{"compound": "orthorhombic Au1 La2 Rh2", "space_group": "No. 65", "method": "PBEsol with spin–orbit coupling", "plasma frequency ω_p [eV]": 3.4, "root-mean-square Fermi velocity [×10⁶ m/s]": 0.36, "Allen–Dynes logarithmically averaged phonon energy [meV]": 8.5, "Allen–Dynes root-mean-square phonon frequency ω_2 [meV]": 10, "λ⟨ω²⟩ [meV²]": 83, "phonon energy at which the cumulative electron-phonon coupling λ(ω) reaches half its total [meV]": 8.9}
{"compound": "triclinic Ba2 Cl2 Ni1 O10 Te4", "space_group": "No. 2", "method": "r²SCAN+U", "remark": "without LO-TO splitting", "highest Γ-point phonon frequency [cm^-1]": 762}
{"compound": "monoclinic Mg1 Mo1 O4", "space_group": "No. 13", "method": "DFT-HSE06", "high-frequency dielectric constant": 4.02, "refractive index (RI)": 2.01, "double refraction": 0.264, "below-gap reflectance": 0.112, "electronic polarizability volume [Å³ per formula unit]": 8.77, "expt.": "Mg1 Mo1 O4 (C2/m): refractive index = 1.83 (powder, at 589 nm, middle principal value, grain immersion in white light)"}
{"compound": "MgCrF6", "space_group": "R-3", "system": "at 300 K", "method": "r²SCAN+U", "lattice thermal conductivity κ_L in the a direction [W m⁻¹ K⁻¹]": 5.8, "lattice thermal conductivity along the b axis [W m⁻¹ K⁻¹]": 5.8, "κ_lat (c axis) [W m⁻¹ K⁻¹]": 7.9}
{"compound": "TaGe2", "space_group": "P6222", "method": "DFT-r2SCAN", "T_c (μ* = 0.10) [K]": 4.3, "T_c (μ* = 0.16) [K]": 1.9}
{"compound": "orthorhombic Co1 Ge2", "space_group": "No. 64", "method": "DFT-r2SCAN", "Co root mean square displacement (1D RMSD) at 0 K [Å]": 0.040, "Ge root mean square displacement (1D RMSD) at 0 K [Å]": 0.039}
{"compound": "triclinic La4 O12 Zr3", "space_group": "No. 2", "system": "holes", "method": "HSE06 with spin–orbit coupling", "thermoelectric power (TEP) at 900 K with doping of 1e+18 per cubic centimetre [μV K⁻¹]": 846, "thermoelectric power (TEP) at 900 K with doping of 1e+19 per cubic centimetre [μV K⁻¹]": 647, "thermoelectric power (TEP) at 900 K with doping of 1e+20 per cubic centimetre [μV K⁻¹]": 449, "thermoelectric power (TEP) at 900 K with doping of 1e+21 per cubic centimetre [μV K⁻¹]": 252}
{"compound": "orthorhombic Hf1 S3", "space_group": "No. 63", "system": "electrons", "method": "HSE06 with spin–orbit coupling", "peak relaxation-time-normalized power factor at room temperature [×10¹⁰ W/(m K² s)]": 7.3, "peak relaxation-time-normalized power factor at 600 K [×10¹⁰ W/(m K² s)]": 16, "peak relaxation-time-normalized power factor at 900 K [×10¹⁰ W/(m K² s)]": 32}
{"compound": "orthorhombic B2 Bi2 O7 Zn1", "space_group": "No. 32", "method": "DFT-r2SCAN", "max. EO coefficient r_ij [pm/V]": 1.75, "maximum n³r [pm/V]": 15.7, "largest n³r divided by the dielectric constant along the field [pm/V]": 0.96}
{"compound": "monoclinic Au1 H4 Rb1", "space_group": "No. 15", "method": "DFT-r2SCAN", "Rb root mean square displacement (1D RMSD) at 298 K [Å]": 0.194, "Au root mean square displacement (1D RMSD) at 298 K [Å]": 0.185, "H root mean square displacement (1D RMSD) at 298 K [Å]": 0.269}
{"compound": "tetragonal Ca3 N2 O1 Zn1", "space_group": "No. 123", "system": "temp. 600 K", "method": "DFT-r2SCAN", "median mean free path of heat-carrying phonons [nm]": 14, "median v_g (heat carriers) [km/s]": 3.5, "median relaxation time τ of the heat carriers [ps]": 3.7}
{"compound": "Ag2Ga2Te3Se", "space_group": "C2", "method": "r²SCAN with spin–orbit coupling", "remark": "The undoped crystal's own electrons and holes change the coefficient by 10 μV/K or more up to 10¹⁸ per cm³ at 900 K, and the second set's often at heavier doping and lower temperature too. Those values hang on the gap, and on giving electrons and holes the same relaxation time. r2SCAN usually makes a gap too narrow. HSE06 gives these bands a gap of 1.11 eV", "undoped thermopower S at 600 K with relaxation time inversely proportional to the DOS [μV K⁻¹]": -563, "undoped thermopower S at 900 K with relaxation time inversely proportional to the DOS [μV K⁻¹]": -373}
{"compound": "monoclinic Cl6 Mn1 Ra2", "space_group": "No. 14", "system": "temp. 300 K", "method": "r²SCAN+U+rVV10", "phonon thermal conductivity [W m⁻¹ K⁻¹]": 0.81, "isotopically pure κ_ph [W m⁻¹ K⁻¹]": 0.81, "phonon thermal conductivity for a grain size of 100 nm [W m⁻¹ K⁻¹]": 0.63, "lattice component of thermal diffusivity [mm²/s]": 0.59, "heat capacity at constant volume (C_v) [MJ/(m³ K)]": 1.37, "heat-capacity-weighted anharmonic linewidth-to-frequency ratio in percent": 4.7}
{"compound": "hexagonal Cl9 Cs3 W2", "space_group": "No. 194", "system": "temp. 300 K", "method": "r²SCAN+U+rVV10", "third-order force as a percentage of the second-order force for classical thermal displacements": 23, "percentage share of four-phonon interactions in the scattering of heat-conducting phonons": 12, "tunnelling contribution as a percentage of thermal conductivity": 17}
{"compound": "rhombohedral Au3 Rb3 Sb2", "space_group": "No. 166", "method": "r²SCAN+rVV10", "rms vibrational amplitude of rubidium in the c direction at 298 K [Å]": 0.189, "rms displacement of Rb perpendicular to c at 298 K [Å]": 0.173, "rms vibrational amplitude of gold in the c direction at 298 K [Å]": 0.187, "rms displacement of Au perpendicular to c at 298 K [Å]": 0.193, "rms vibrational amplitude of antimony in the c direction at 298 K [Å]": 0.129, "rms displacement of Sb perpendicular to c at 298 K [Å]": 0.155}
{"compound": "8H-ZnS", "space_group": "No. 186", "method": "DFT-r2SCAN", "max. EO coefficient r_ij [pm/V]": 2.07, "maximum n³r [pm/V]": 26.3, "largest n³r divided by the dielectric constant along the field [pm/V]": 3.06}